GFN1-xTB (tight binding) run on Ge5CSi10 (space group P1) finished: mean atomic volume = 21.4 A^3/atom
DFT (PBE) run on IrFe2Pt (space group P4/mmm) finished: magnetization M = 0.00 μB per atom
GW (G0W0 from PBE) run on GaAlN2 (space group No. 156), (0001)-plane biaxial strain: +1%, cell clamped out of plane finished: calculated smallest valence-to-conduction band gap at the same k-point = 4.010 eV
DFT (PBEsol) run on Co3Pt2Cu3 (space group No. 115), +2.25% uniaxial strain parallel to [001] finished: magnetization M = 0.74 μB per atom
PET-MAD-S 1.6 (machine-learned potential) run on AlB2-type YB2 (space group P6/mmm) finished: C44 = 124.8 GPa, ν_VRH = 0.142, longitudinal wave velocity of the polycrystalline aggregate = 7.884 km s⁻¹, polycrystalline shear wave velocity = 5.093 km s⁻¹, Debye temperature (elastic) = 722.0 K
HSE06@PBE run on Ge2Si (space group No. 12), 8 GPa finished: calculated smallest valence-to-conduction band gap at the same k-point = 1.597 eV
DFT (PBE) run on TaNbW2 (space group No. 10) finished: density of states within about 0.2 eV of the Fermi energy = 0.680 states/eV per atom
optB88-vdW run on InGaSSe (space group No. 187) finished: electron band mass = 0.12 m0
PET-OMat-S (machine-learned potential) run on AlN (aluminum nitride) (space group No. 216) finished: compression modulus = 190 GPa [experimental value: AlN (P63mc): bulk modulus = 200 GPa (polycrystal, ultrasonic)]
DFT (PBEsol) run on Ba2CaWS6 (space group No. 87) finished: calculated smallest valence-to-conduction band gap at the same k-point = 0.496 eV
r2SCAN meta-GGA run on Rb2AgYCl6 (space group Fm-3m) finished: hole effective mass mh* harmonically averaged over directions = 0.948 m0
HSE06@PBE run on GeSi5C5Sn (space group R3), +2% biaxial strain in the (0001) plane finished: calculated band-gap energy = 2.18 eV
DFT (PBEsol) run on Li3Ti8O16 (space group No. 115), -1.5% uniaxial strain parallel to [001] finished: ⟨ε⊥⟩ = 0.496 %
DFT (PBEsol) run on ZnCdGaAl3O8 (space group No. 160), -1.5% (0001) biaxial strain (remark: without LO-TO splitting) finished: highest-frequency Γ mode without LO–TO splitting = 807 1/cm
DFT (PBE) run on Ba2MnS3 (space group No. 174), in the unit cell of Ba2CuS3 finished: maximum spin magnetic moment on a single atom = 4.118 μB [experimental value: unstrained Ba2MnS3 (orthorhombic Pnma): ordered moment = 3.38 μB (single crystal, for Mn, 4 K, single-crystal neutron diffraction)]
DFT (PBE) run on Ga5ScN6 (space group P3m1) finished: hole effective mass mh* harmonically averaged over directions = 0.539 m0, shear modulus (VRH average) = 79.80 GPa, aggregate Young's modulus Y (VRH) = 205.8 GPa, C11 = 293.8 GPa, C12 = 106.2 GPa
MEAM (force field) run on CoCu3 (space group Cmmm) finished: shear modulus (VRH average) = 59.66 GPa, aggregate Young's modulus Y (VRH) = 159.8 GPa, ν_VRH = 0.340, longitudinal wave velocity of the polycrystalline aggregate = 5.279 km s⁻¹, polycrystalline shear wave velocity = 2.602 km s⁻¹, Debye temperature (elastic) = 382.5 K
DFT-LDA run on Hf2ZrC3 (space group No. 11) (remark: doubtful: it includes the strain energy of another functional's geometry) finished: formation enthalpy = -0.98 eV per atom
mBJ run on InGaO3 (space group No. 8) finished: calculated smallest valence-to-conduction band gap at the same k-point = 3.551 eV [experimental value: InGaO3 (β-Ga2O3 type, C2/m): band gap = 3.3 eV (approximate)]
DFT (PBEsol) run on Pb2ZrTiO6 (PZT 50/50) (space group No. 160) finished: hole effective mass mh* harmonically averaged over directions = 0.615 m0
DFT (PBEsol) run on Sn (tin) (space group No. 194) finished: compression modulus = 42 GPa [experimental value: Sn (β (body-centered tetragonal), I41/amd): bulk modulus = 57 GPa]
PET-OMAD-S (machine-learned potential) run on Ta2WN3 (space group No. 174), -2.25% uniaxial strain parallel to [0001] finished: mean atomic volume = 10.9 A^3/atom
MACE-MPA-0 (machine-learned potential) run on Pt3Zn3AlPb (space group No. 38) (remark: doubtful: it relaxed to a cell whose proportions differ from the given one's by over 8%; without LO-TO splitting) finished: highest-frequency Γ mode without LO–TO splitting = 264 1/cm
HSE06@PBE run on alpha-cristobalite silica finished: calculated smallest valence-to-conduction band gap at the same k-point = 7.530 eV [experimental value: SiO2 (P42/mnm): optical gap = 8.75 eV (single crystal, 290 K, optical absorption threshold)]